Computed values

[r2SCAN] ordered LaSe0.75S1.25 (P1): volume = 24.4 Å³/atom
[SevenNet-l3i5 (machine-learned potential)] LaPbSbO6 (P312): volume = 15.3 Å³/atom
[r²SCAN+D3(BJ)-ATM] orthorhombic CdSnO3: volume = 12.0 Å³/atom
[PET-OMat-S (machine-learned potential)] Y8CoAgAu (Cm): volume = 26.7 Å³/atom
[PBEsol] LiNbIrAl (F-43m): volume = 14.3 Å³/atom
[PBEsol] ZrMnPt2 (I-4m2): volume = 15.8 Å³/atom
[PBEsol] TiAlBr6 (R-3): volume = 25.1 Å³/atom
[GFN1-xTB (tight binding)] ordered PbTe0.5Se0.5 (Pmma): volume = 28.3 Å³/atom
[r2SCAN] Ba3WO6 (C2/m): volume = 16.9 Å³/atom
[PET-MAD-S 1.6 (machine-learned potential)] Cs2Po5 (C2/m): volume = 45.5 Å³/atom
[MACE-MPA-0 (machine-learned potential)] SnPbHgO2Cl2 (Cm): volume = 22.8 Å³/atom
[MACE-MPA-0 (machine-learned potential)] USb (Fm-3m): volume = 29.9 Å³/atom; vs experimental value: volume 29.85 Å³/atom (diffraction)
[PET-OMat-S (machine-learned potential)] LaCo2P2 (P4/nmm): volume = 15.1 Å³/atom
[LDA] ZnAlGaSiAs4 (I-4): volume = 21.6 Å³/atom
[r²SCAN+D3(BJ)] 2H-MoSSe (P63mc): volume = 19.1 Å³/atom
[PET-OMAD-S (machine-learned potential)] Sc4AsTe4 (I4/m): volume = 25.7 Å³/atom
[PET-OMat-S (machine-learned potential)] Mo2W2PdPt7 (Pmm2): volume = 15.4 Å³/atom
[PET-OMat-S (machine-learned potential)] Ag2Zn2Sn (P4/mbm): volume = 19.1 Å³/atom
[r2SCAN] CsKO8Br2 (R-3m): volume = 18.4 Å³/atom
[PET-OMAD-S (machine-learned potential)] HfZrTi2As2 (I4mm): volume = 17.0 Å³/atom
[PET-OMat-S (machine-learned potential)] SrCoGe2 (R-3m): volume = 20.3 Å³/atom
[PBEsol] layered perovskite Sr2RuO4: volume = 13.3 Å³/atom; vs experimental value: volume 13.56 Å³/atom (diffraction)
[MACE-MPA-0 (machine-learned potential)] MgAgPdAl2 (P-1): volume = 17.1 Å³/atom
[PET-OMat-S (machine-learned potential)] ordered Mg0.25Cd0.25Zn0.5Te (R3m): volume = 32.5 Å³/atom
[MACE-MPA-0 (machine-learned potential)] ZrTaC2 (C2/m): volume = 12.0 Å³/atom
[PBEsol] ordered Cd0.2Mg0.6Zn0.2O (P1): volume = 12.6 Å³/atom
[r2SCAN] W6Co3NiAl6 (P-6): volume = 14.3 Å³/atom
[Stillinger-Weber (force field)] ordered Cd0.5Zn0.5S (I-42d): volume = 22.2 Å³/atom
[SevenNet-0 (machine-learned potential)] ordered Sn4As3Se0.5S0.5 (Immm): volume = 24.9 Å³/atom
[SOGGA11] ordered ZnSn0.5Ge0.5As2 (I-4): volume = 24.1 Å³/atom
[SOGGA11] V2Co (I4/mcm): volume = 13.3 Å³/atom
[r2SCAN] Al6N4AsP (Cm): volume = 13.2 Å³/atom